Calculated properties

- Zn3SSe2 in Cmc21, #36: Stillinger-Weber (force field) volume 22 Å³ per atom
- hcp nickel, uniaxial [1-100] strain of +0.8%: PBEsol volume 10 Å³ per atom [lab value: unstrained Ni (Fm-3m): volume 10.94 Å³/atom (293 K, diffraction)]
- Ta3TiSi8 in C222, #21, uniaxial [010] strain of -2.4%: LAK volume 14 Å³ per atom
- ZnSn3O4 in I4mm, #107, uniaxial [001] strain of +1%: SevenNet-l3i5+D3(BJ) (machine-learned potential) volume 17 Å³ per atom
- 15R-carborundum: PBE volume 10 Å³ per atom [lab value: SiC (P3m1): volume 10.34 Å³/atom (diffraction)]
- TiNiGe in Pnma, #62, ε_biax = +2.4% in the (010) plane: PET-OMAD-S (machine-learned potential) volume 14 Å³ per atom
- SnSi5 in Imm2, #44, under an applied pressure of 1.5 GPa: optB86b-vdW volume 22 Å³ per atom
- Lu3NbO7 in Cmmm: MACE-MPA-0+D3(BJ) (machine-learned potential) volume 13 Å³ per atom
- AlInO3 in R3c, +1.6% biaxial strain in the (0001) plane: PBEsol volume 10 Å³ per atom
- CsCl-type iron monosilicide: PET-OMat-S (machine-learned potential) volume 10 Å³ per atom
- TiNbVN3 in P-6m2, #187, P-6m2 ordering, 14% unlike pairs: PET-OMat-S (machine-learned potential) volume 10 Å³ per atom
- GeSc2S2Te2 in I-4m2, #119: MACE-MPA-0 (machine-learned potential) volume 25 Å³ per atom
- Ag4In2SnSb in Pmm2, at 1.5 GPa: PBE volume 22 Å³ per atom
- ZrTi2N3 in I4/mmm, #139, ε_biax = +2% in the (001) plane: LDA volume 10 Å³ per atom
- ordered Hf0.25Ti0.5Zr0.25O2 in Pmm2, #25: PBEsol volume 13 Å³ per atom
- karrooite (MgTi2O5) in Cmcm, at 9 GPa: PET-OMat-S (machine-learned potential) volume 11 Å³ per atom [lab value: MgTi2O5 (Cmcm) at ambient pressure: volume 11.37 Å³/atom (diffraction)]
- In3P2Sb in P3m1, #156, ε_biax = +1% in the (0001) plane: PBEsol volume 29 Å³ per atom
- ordered Hf0.5Zr0.5SiO4 in I-4m2, #119, ε_biax = -0.5% in the (110) plane: PET-OMat-S (machine-learned potential) volume 11 Å³ per atom
- Ge2GaSb3Se8 in C222, #21: MACE-MPA-0 (machine-learned potential) volume 26 Å³ per atom
- cubic perovskite CaMoO3 in Pm-3m, #221: PBE volume 12 Å³ per atom [lab value: CaMoO3 (Pnma): volume 11.84 Å³/atom (diffraction)]
- manganese silicon nitride in Cm, #8, uniaxial [001] strain of -4.5%: SevenNet-0+D3(BJ) (machine-learned potential) volume 10 Å³ per atom [lab value: unstrained MnSiN2 (Pna21): volume 10.89 Å³/atom (diffraction)]
- tantalum(IV) carbide in F-43m, #216: r2SCAN volume 14 Å³ per atom [lab value: TaC (Fm-3m): volume 11.04 Å³/atom (diffraction)]
- Ni3Cu5 in P2/m, #10, ε_biax = -0.75% in the (010) plane: EAM (force field) volume 12 Å³ per atom
- ordered In0.4Ga0.6N in R3m, #160: GFN1-xTB (tight binding) volume 14 Å³ per atom
- disilver oxide in Fm-3m, #225: PBEsol volume 15 Å³ per atom [lab value: Ag2O (Pn-3m): volume 17.98 Å³/atom (diffraction)]
- lutetium orthotantalate in P-4m2, #115: SevenNet-l3i5 (machine-learned potential) volume 11 Å³ per atom [lab value: LuTaO4 (P2/c): volume 11.92 Å³/atom (diffraction)]
- Ba2SrTi3O9 in Cmmm, #65, under an applied pressure of 10 GPa: PBE volume 12 Å³ per atom
- ordered In0.4Sc0.2Al0.4N in R3m, #160: PET-OMat-S (machine-learned potential) volume 14 Å³ per atom
- caesium hexafluorobismuthate in R-3, #148, ε_biax = +1% in the (0001) plane: PBE volume 21 Å³ per atom [lab value: unstrained CsBiF6 (R-3): volume 18.78 Å³/atom (diffraction)]
- HfSSe in P2/m, #10, ε_biax = -3% in the (100) plane: rev-vdW-DF2 volume 23 Å³ per atom
- CaAl2PbO6 in P4/mmm, #123: r²SCAN+rVV10 volume 10 Å³ per atom
- IrPtSi2 in P21/m, #11: PBEsol volume 15 Å³ per atom